DFT results

B11 AgZr by PBE0 -> V/N 20.1 Å³ per atom; vs expt.: volume 19.85 Å³/atom (diffraction)